Computed values

We ran HSE06 on Li3NbSeTe3 in R3m and found that its V/N is 35.0 Å3/atom.
When unstrained Y2S3 (P21/m) is measured, the volume is 23.57 Å³/atom (293 K, diffraction). When Y2S3 in Fddd (+2% biaxial strain in the (001) plane) is calculated with r²SCAN, the V/N is 26.8 Å3/atom.
We ran PBEsol on Mg2PbHg9S6Te6 in Cm and found that its V/N is 30.0 Å3/atom.
We ran r²SCAN on Mg2CdS2Te in Cmc21 and found that its V/N is 26.5 Å3/atom.
When Ag2ZnGeSe3Te in Cm is calculated with r²SCAN, the V/N is 26.2 Å3/atom.
When CrVO4 (C2/m) is measured, the volume is 11.66 Å³/atom (293 K, diffraction). When α-MnMoO4-type CrVO4 in C2/m is calculated with PBEsol, the V/N is 11.5 Å3/atom.
We ran PBEsol on Sr4CoAg3 in R-3m (remark: not the ground state) and found that its V/N is 26.7 Å3/atom.
We ran PBEsol on Sc4HfNi5 in P4/mmm and found that its V/N is 15.4 Å3/atom.
When K2Te5 in C2/m is calculated with PBEsol, the V/N is 36.0 Å3/atom.
When VRhPd6 in P4/mmm is calculated with PBEsol, the V/N is 14.2 Å3/atom.
When Hf3Pd2Sn3 in P-62m is calculated with PBEsol, the V/N is 19.8 Å3/atom.
We ran AM05 on SrCu4Sn in F-43m and found that its V/N is 16.1 Å3/atom.
When NiGeO3 in R32 is calculated with SevenNet-l3i5 (machine-learned potential), the V/N is 9.9 Å3/atom.
We ran PBEsol on Ba2TcO4 in I4/mmm and found that its V/N is 14.8 Å3/atom.
We ran HSE06+D3 on PNO2F6 in C2/m (P = 1 GPa) and found that its V/N is 11.6 Å3/atom.
When AuVO2 in R-3m (P = 15 GPa) is calculated with SG4, the V/N is 10.6 Å3/atom.
We ran r²SCAN on SrMnSn3 in Pm-3m (remark: not the ground state) and found that its V/N is 27.8 Å3/atom.
Experimentally, unstrained MgCu2SiS4 (Pmn21) has a volume of 18.83 Å³/atom (293 K, diffraction). When MgCu2SiS4 in Pmn21 (biaxial ε∥ = -1%, (001) plane) is calculated with PBEsol, the V/N is 18.1 Å3/atom.
When Sc4Sb2PTe in P4/mmm is calculated with PBEsol, the V/N is 22.9 Å3/atom.
When Au3CuIn2 in P3m1 is calculated with SevenNet-0 (machine-learned potential) (remark: doubtful: it relaxed to a cell whose proportions differ from the given one's by over 8%), the V/N is 19.7 Å3/atom.
We ran PBEsol on TlPbIBr2 in Cmc21 and found that its V/N is 35.5 Å3/atom.
When Ta2W3TiC6 in P4mm is calculated with r²SCAN, the V/N is 10.6 Å3/atom.
As measured, In2S3 (R-3c) has a volume of 21.83 Å³/atom (diffraction). When corundum-type indium sulphide is calculated with PET-OMat-S (machine-learned potential), the V/N is 22.9 Å3/atom.
We ran rev-vdW-DF2 on ScGeSbSe4 in R3m and found that its V/N is 24.9 Å3/atom.
We ran SOGGA11 on Sr2Ag2CoO2Se2 in I4/mmm and found that its V/N is 18.6 Å3/atom.
When Rh5Co in P-3m1 is calculated with HSE06 (remark: doubtful), the V/N is 13.4 Å3/atom.
As measured, BaGe2 (I41/amd) has a volume of 27.76 Å³/atom (diffraction). When BaGe2 (barium digermanide) in P-3m1 is calculated with WC, the V/N is 27.6 Å3/atom.
We ran r2SCAN+SOC on RuP (ruthenium monophosphide) in Immm and found that its V/N is 13.6 Å3/atom.
We ran r²SCAN on Pd3Pt2Ni3 in R3m (P = 8 GPa) and found that its V/N is 13.3 Å3/atom.
When Ir4SiGe in Pmn21 is calculated with r²SCAN, the V/N is 13.9 Å3/atom.
We ran PET-MAD-S 1.6 (machine-learned potential) on GaSb in I-4m2 and found that its V/N is 23.4 Å3/atom.
When Ta4Nb7 in P-1 (P = 6 GPa) is calculated with PET-OMat-S (machine-learned potential), the V/N is 17.7 Å3/atom.